{"compound": "MnGaAl3", "space_group": "No. 74", "system": "without spin polarization", "method": "GGA-PBEsol", "volume [Å³ per atom]": 15.1}
{"compound": "SiCl4", "space_group": "I-43m", "system": "at 2 GPa", "method": "SevenNet-l3i5+D3(BJ) (machine-learned potential)", "volume [Å³ per atom]": 27.3}
{"compound": "Ba2SrY3Ag3Ga3", "space_group": "No. 44", "method": "HSE", "volume [Å³ per atom]": 27.8}
{"compound": "Cs4Pd2Te3Se", "space_group": "Cmc21", "system": "Cm order with 50% unlike pairs", "method": "MACE-MPA-0 (machine-learned potential)", "volume [Å³ per atom]": 38.2}
{"compound": "Pb3Cd2S5", "space_group": "No. 139", "system": "biaxially strained by -0.75% in the (100) plane", "method": "r²SCAN+rVV10", "volume [Å³ per atom]": 23.7}
{"compound": "B2ClBr5", "space_group": "No. 6", "method": "rev-vdW-DF2", "volume [Å³ per atom]": 29.4}
{"compound": "antimony oxybromide", "space_group": "No. 129", "system": "biaxially strained by +4.5% in the (001) plane", "method": "PET-OMAD-S+D3(BJ) (machine-learned potential)", "remark": "doubtful: it relaxed to a cell whose proportions differ from the given one's by over 8%", "volume [Å³ per atom]": 19.0}
{"compound": "BaZrN2", "space_group": "No. 129", "system": "+3% strain applied along the [001] axis", "method": "GGA-PBEsol", "volume [Å³ per atom]": 18.0}
{"compound": "NaScW2O8", "space_group": "No. 164", "method": "LDA", "volume [Å³ per atom]": 14.8}
{"compound": "PbMoSe3Te", "space_group": "No. 6", "method": "r²SCAN+rVV10", "volume [Å³ per atom]": 26.2}
{"compound": "fluorite titanium dioxide", "space_group": "No. 225", "experimental value": "TiO2 (P42/mnm): volume 10.41 Å³/atom (diffraction)", "method": "Buckingham (force field)", "volume [Å³ per atom]": 9.3}
{"compound": "2H-gallium phosphide", "system": "pressurized to 4 GPa", "experimental value": "GaP (F-43m) at ambient pressure: volume 20.24 Å³/atom (diffraction)", "method": "SCAN+rVV10", "volume [Å³ per atom]": 19.2}
{"compound": "V2ReAl", "space_group": "P42/mmc", "method": "LAK", "volume [Å³ per atom]": 14.1}
{"compound": "Ba2MgAgAl4", "space_group": "No. 12", "system": "-1.6% strain applied along the [010] axis", "method": "PET-OMat-S (machine-learned potential)", "volume [Å³ per atom]": 28.5}
{"compound": "C6H8O5", "space_group": "No. 13", "system": "pressurized to 1 GPa", "experimental value": "C6H8O5 (P2/c) at ambient pressure: volume 8.54 Å³/atom (203 K, diffraction)", "method": "HSE06+D3", "volume [Å³ per atom]": 7.9}
{"compound": "Ta4Co7Ag", "space_group": "R-3m", "method": "MACE-MPA-0 (machine-learned potential)", "volume [Å³ per atom]": 13.4}
{"compound": "Zn2PN3", "space_group": "No. 36", "method": "HSE", "volume [Å³ per atom]": 10.5}
{"compound": "Zn6SnS3Se4", "space_group": "No. 8", "method": "GGA-PBEsol", "volume [Å³ per atom]": 25.6}
{"compound": "La2NiGa10", "space_group": "No. 139", "system": "biaxially strained by +1% in the (100) plane", "method": "GGA-PBEsol", "volume [Å³ per atom]": 18.6}
{"compound": "Ca4CdSn2", "space_group": "No. 166", "method": "r²SCAN", "volume [Å³ per atom]": 31.5}
{"compound": "CuGa4AlTe8", "space_group": "No. 111", "method": "PET-OMat-S (machine-learned potential)", "volume [Å³ per atom]": 31.3}
{"compound": "Ni4Te3SO4", "space_group": "No. 107", "system": "without spin polarization", "method": "GGA-PBEsol", "volume [Å³ per atom]": 16.3}
{"compound": "Sr2RuSe4", "space_group": "No. 139", "method": "GGA-PBEsol", "volume [Å³ per atom]": 25.5}
{"compound": "Ti2ZrC", "space_group": "No. 194", "method": "r²SCAN", "volume [Å³ per atom]": 15.6}